DFT results

compound  symmetry  case  functional  remark  result  measured
HfSiC2  No. 186  -3% [11-20] uniaxial strain  HSE06@PBE  -  calculated band gap 1.53 eV  -
tetragonal CrB  -  -0.5% [100] uniaxial strain  PBEsol  doubtful  mean transverse strain 0.118 %  -
WSe3  No. 221  -  PBEsol  -  elastic constant C44 15.30 GPa  -
Sr2TiRuO6  No. 87  -  PBEsol  doubtful: it includes the strain energy of another functional's geometry  formation energy -2.70 eV per atom  -
rhombohedral Bi  -  -  RPBE  -  volume 39.0 Å³ per atom  volume 34.99 Å³/atom (4 K, diffraction)
KLiBi2O6  No. 146  -  PBEsol  doubtful  hole mass (harmonic mean over directions) 2.782 m_e  -
WVO4  No. 65  -  PET-OMat-S (machine-learned potential)  doubtful: it relaxed to a cell whose proportions differ from the given one's by over 8%  lowest optical phonon at the zone centre (negative if imaginary) 152.9 cm⁻¹  -
rock-salt TiC  -  at 12 GPa  MEAM (force field)  without LO-TO splitting  highest zone-center phonon frequency 683 cm⁻¹  -
Sr2TiSnO6  No. 123  -  PBE  -  calculated smallest direct gap 3.107 eV  -
Cd2SSe  No. 160  biaxially strained by +1% in the (0001) plane  SevenNet-0+D3(BJ) (machine-learned potential)  without LO-TO splitting  highest zone-center phonon frequency 249 cm⁻¹  -
Hf3TiS8  -  free-standing 2D crystal, under an in-plane biaxial strain of -2%  PBEsol  without LO-TO splitting  highest zone-center phonon frequency 360 cm⁻¹  -
HgZnSeTe  No. 160  uniaxial [0001] strain of -3%, laterally clamped  PW91  doubtful: so small a gap may close between the k-points  calculated band gap 0.02 eV  -
CaAl2ZrO6  No. 155  -  PBE0@PBE  -  calculated smallest direct gap 6.321 eV  -
Fe3Co2Pt  Imma  +1% biaxial strain in the (001) plane, other dimensions held  PBE  -  calculated band gap 0.00 eV  -
Sn3S4Se2  -  free-standing 2D crystal  PBEsol  -  ionization potential 6.16 eV  -
MoSi2-type TaNi2  -  biaxially strained by +0.75% in the (100) plane  PBE  -  density of states within about 0.2 eV of the Fermi level 0.462 states/eV per atom; mean Fermi velocity 4.004 10⁵ m/s; energy relative to the unstrained cell 0.987 meV/atom; mean in-plane stress, positive in tension 1.645 GPa  -
PbSi6C7  No. 160  -  MACE-MPA-0 (machine-learned potential)  -  lowest optical phonon at the zone centre (negative if imaginary) 68.35 cm⁻¹  -
CoZnOSe  No. 156  fixed CoZnOS cell  PBEsol  -  mean distance to the nearest neighbour 2.017 Å; mean distance from the Se site to its 4 nearest neighbours 2.317 Å  -
CdMnCl4  -  free-standing 2D crystal, under an in-plane biaxial strain of +1.2%  PBE  -  net magnetic moment 0.83 μB per atom  -
Ga2AlP3  No. 156  -2% [0001] uniaxial strain  PET-OMAD-S (machine-learned potential)  -  volume 20.0 Å³ per atom  -
Cs2PbGeI6  No. 123  at 3 GPa  PBE  -  change in volume -12.76 %  -
full-Heusler MnRh2Sn  -  -  revPBE+SOC  -  net magnetic moment 1.18 μB per atom  saturation moment per atom 0.775 μB (Heusler, 5 K)
PtTe2  No. 164  -  r²SCAN+rVV10  -  density 9.943 g/cm³; mean distance to the nearest neighbour 2.704 Å; lattice constant a 4.045 Å; lattice constant c 5.306 Å; mean distance from the Te site to its 3 nearest neighbours 2.704 Å  density 9.8 g/cm³ (CdI2 type, single crystal, slightly Pt-deficient, trace S, hydrostatic weighing), a = 4.01, c = 5.2 Å (CdI2 type (C6))
NbTiSi4  No. 22  -  PBE  -  volume 14.5 Å³ per atom  -
TiHfO4  No. 65  fixed SnHfO4 cell  HSE06  -  calculated band gap 3.45 eV  TiHfO4 (orthorhombic, Pbcn): optical gap 3.42 eV (nanostructure, nanocrystalline sputtered film, allowed indirect transition, optical transmission)
GaAlAs2  No. 156  -  PBEsol  -  density 4.488 g/cm³; mean distance to the nearest neighbour 2.453 Å; lattice constant a 4.000 Å; lattice constant c 6.584 Å; shortest distance from Ga to another atom 2.455 Å  -
alpha-cristobalite GeO2  No. 92  -  PBE  -  lattice constant a 5.094 Å; lattice constant c 7.302 Å; density 3.668 g/cm³; shortest distance from Ge to another atom 1.765 Å  a = 4.99, c = 7.06 Å (α-cristobalite type); GeO2 (α, tetragonal, P42/mnm): density 6.239 g/cm³ (293 K)
zinc-blende ZnS  F-43m  -  PET-OMat-S (machine-learned potential)  without LO-TO splitting  highest zone-center phonon frequency 260 cm⁻¹  highest zone-centre phonon 277.5 cm⁻¹ (16 K, Raman scattering)
Sc5InN6  No. 12  biaxially strained by +1% in the (001) plane  SevenNet-l3i5 (machine-learned potential)  -  energy relative to the unstrained cell 2.651 meV/atom; mean in-plane stress, positive in tension 3.521 GPa  -
Co2ZrSi6  No. 139  -  SevenNet-0 (machine-learned potential)  -  volume 15.0 Å³ per atom  -
VS2  -  free-standing 2D crystal  HSEsol  -  net magnetic moment 0.33 μB per atom  -
In3Al3N4As2  No. 156  -  LAK  -  calculated band gap 0.00 eV  -